Hf₂MgO₅ (Cmcm), under uniaxial strain of +0.75% in the [001] direction / DFT (PBEsol) / cell volume per atom 13.1 Å^3/atom
rhombohedral Bi2Se3 (R-3m), at 6 GPa / PBE+D3(BJ) / cell volume per atom 25.3 Å^3/atom; vs measured: Bi2Se3 (R-3m) at ambient pressure: volume = 28.38 Å³/atom (diffraction)